DFT results

compound, space group, case, functional, remark, calculated band gap [eV], experiment
Pb4CdSTe4, "R3m, No. 160", -, HSE06, -, 0.86, -
alpha-stannous sulfide, -, P = 1 GPa, HSE06, -, 1.19, "SnS (Pnma) at ambient pressure: band gap 1.01 eV (powder, diffuse reflectance spectroscopy)"
AgAuZnCl4, "I-4, No. 82", -, HSE06, -, 2.98, -
GaNbO4 (gallium orthoniobate), "I4_1md, No. 109", -, HSE06, -, 3.45, -
Ga3Sb2, "P-3m1, No. 164", -, r2SCAN, -, 0.00, -
CdAl4Sb4Se, "R3m, No. 160", -, r2SCAN, -, 1.22, -
Ca2GeSi, Amm2, -, HSE06, -, 0.00, -
1T-SnSe2, P-3m1, -, optB88-vdW, -, 0.34, "band gap 1.0 eV (1T layered hexagonal (trigonal), optical absorption)"
CrPt2Ni, "P4/mmm, No. 123", -, HSE03, -, 0.00, -
LiAlI4 (lithium aluminum iodide), "I-4, No. 82", -, HSE06, -, 4.84, -
Sn2Si3Ge3, "Pm, No. 6", -, HSE06, doubtful, 0.27, -
Ba2InO3F, "P4/nmm, No. 129", -, r2SCAN, -, 2.83, "band gap 4.28 eV (powder, diffuse reflectance)"